Calculated properties

NaLi₃C₂O₆ in C2/m, #12 was studied in GGA-PBEsol, where its average volume per atom equals 10 Å^3/atom.

Within GGA-PBEsol, Ni₂GeSi in Pmc2₁, #26 is found to have an average volume per atom of 12 Å^3/atom.

Within GGA-PBE, rutile OsO₂ is found to have an average volume per atom of 11 Å^3/atom. When it is measured, the volume is 10.75 Å³/atom (diffraction).

Within PBE+D3(BJ), Ga2TeSe in P3m1 is found to have an average volume per atom of 27 Å^3/atom.

Within GGA-PBEsol, LaIrP in I4₁md, #109 is found to have an average volume per atom of 20 Å^3/atom.

Within r2SCAN+D3(BJ), NaScZn₄N₄ in P2/m, #10 is found to have an average volume per atom of 11 Å^3/atom.

LiGaO2 in P41212 was studied in MACE-MPA-0 (machine-learned potential), where its average volume per atom equals 12 Å^3/atom. In the lab, LiGaO2 (Pna21) shows a volume of 10.75 Å³/atom (diffraction).

MgInAlO4 in R3m was studied in r2SCAN meta-GGA, where its average volume per atom equals 11 Å^3/atom.